At the DFT (PBEsol) level, FeZn6 (Fm-3m) shows a lattice constant a of 7.327 Å, a density of 7.566 g/cm³, a mean distance to the nearest neighbour of 2.591 Å, a shortest distance from Zn to its first shell of neighbours of 2.591 Å and a longest distance from Zn to its first shell of neighbours of 2.591 Å.
According to HSE06+D3(BJ), W2TiS2Se4 (P3m1, No. 156) (remark: doubtful: it includes the strain energy of another functional's geometry) has a formation energy of -0.9 eV per atom.
At the MACE-MPA-0 (machine-learned potential) level, Sn5Se4Te (I4/mmm, No. 139) shows a formation energy of -0.4 eV per atom.
According to DFT (r2SCAN), MnFeF6 (R-3) (on the lattice of MnNiF6) has a computed band gap of 0.0 eV.
According to mBEEF, NbWTi4Si2C8 (Pm, No. 6) (remark: doubtful: it includes the strain energy of another functional's geometry) has a formation energy of -0.1 eV per atom.
According to SevenNet-0 (machine-learned potential), LaHfSbO6 (P312, No. 149) (remark: without LO-TO splitting) has a highest zone-center phonon frequency of 631 cm⁻¹.
According to PET-MAD-S 1.6 (machine-learned potential), the magnesium zinc lanthanum germanide MgZnLa2Ge2 (Immm, No. 71) (cell parameters taken from MgZnLa2Sn2) has a shear modulus (Hill average) of 22.69 GPa, a Young's modulus (Hill average) of 55.25 GPa, a Poisson's ratio (Hill average) of 0.218, a longitudinal speed of sound in a polycrystal of 3.496 km/s, a transverse speed of sound in a polycrystal of 2.101 km/s and an elastic Debye temperature of 228.9 K.
At the SevenNet-l3i5 (machine-learned potential) level, the zirconium zinc oxide Zr2ZnO (Cmcm, No. 63) shows a bulk modulus of 134 GPa.
According to hybrid DFT (HSE06), CaNiO2 (P4/mmm) (at 8 GPa) (remark: doubtful) has a computed smallest direct gap of 2.546 eV and a largest spin moment on one atom of 0.000 μB.
At the DFT (r2SCAN) level, the zirconium titanium nitride ZrTiN2 (C2, No. 5) (under biaxial strain of -4.5% in the (010) plane) shows a longest distance from Ti to its first shell of neighbours of 2.272 Å and a strain normal to the (010) plane of 3.329 %.
At the optB86b-vdW level, CaLaAuCu intermetallic (F-43m, No. 216) shows a formation energy of -0.5 eV per atom.
At the SevenNet-0 (machine-learned potential) level, Ga6P2BiSb3 (P3m1, No. 156) shows a volume of 27 Å³ per atom.
In the lab, unstrained AgInO2 (3-layer polytype, R-3m) shows a smallest direct gap of 3.0 eV (powder, diffuse reflectance). At the hybrid DFT (HSE06) level, 3R-AgInO2 (shear strain of +3.6% between the [11-20] and [0001] directions) shows a computed smallest direct gap of 2.518 eV.
At the HISS level, the iron chromium oxide Fe2Cr3O12 (P2_1/c, No. 14) (remark: not the ground state) shows a volume of 15 Å³ per atom.
At the hybrid DFT (HSE06) level, In3GaTa4O16 (C2) (on the lattice of In3GaV4O16) shows a mean distance to the nearest neighbour of 1.908 Å and a mean distance from the Ta site to its 6 nearest neighbours of 1.962 Å.
At the r2SCAN0 level, CH7Ga3O (P-1, No. 2) shows a computed band gap of 4.6 eV.
Measurements on unstrained TiFe6Ge6 (P6/mmm) find an ordered moment of 1.68 μB (for Fe, 2 K, powder neutron diffraction). At the DFT (r2SCAN) level, the titanium iron germanide TiFe6Ge6 (Immm, No. 71) (cell parameters taken from MnFe6Ge6) shows a density of states within about 0.4 eV of the Fermi level of 0.478 states/eV per atom, a spin polarisation near the Fermi level of -20.56 % and a largest spin moment on one atom of 2.462 μB.
According to DFT (PBEsol), the sodium lutetium rhodium antimonide NaLuRhSb (P4_222, No. 93) has a volume of 20 Å³ per atom.
At the DFT (r2SCAN) level, A15 V3Pd (ε = +1.5% along [111], all other strain components zero) shows a density of states within about 0.2 eV of the Fermi level of 1.509 states/eV per atom, an energy relative to the unstrained cell of 2.862 meV/atom and a uniaxial stress, positive in tension of 4.392 GPa.
At the DFT (PBEsol) level, the barium cobalt oxide BaCoO2 (Cmme, No. 67) (under biaxial strain of -1.5% in the (010) plane) shows a density of states within about 0.4 eV of the Fermi level of 0.782 states/eV per atom, a largest spin moment on one atom of 1.972 μB and a mean in-plane stress, positive in tension of -3.372 GPa.
At the r2SCAN+rVV10 level, Mn3Au5 (Cmmm) (at 6 GPa) shows a net magnetic moment of 1.6 μB per atom.
At the r2SCAN+D3(BJ) level, 2H-TaS2 (under biaxial strain of +1% in the (0001) plane) shows a strain normal to the (0001) plane of -0.265 %.
According to DFT-LDA, the vanadium nickel nitride V3NiN (Pm-3m, No. 221) has a formation energy of -0.7 eV per atom.
At the DFT (PBEsol) level, TiSi4C5 (R3m, No. 160) shows a formation energy of -0.2 eV per atom.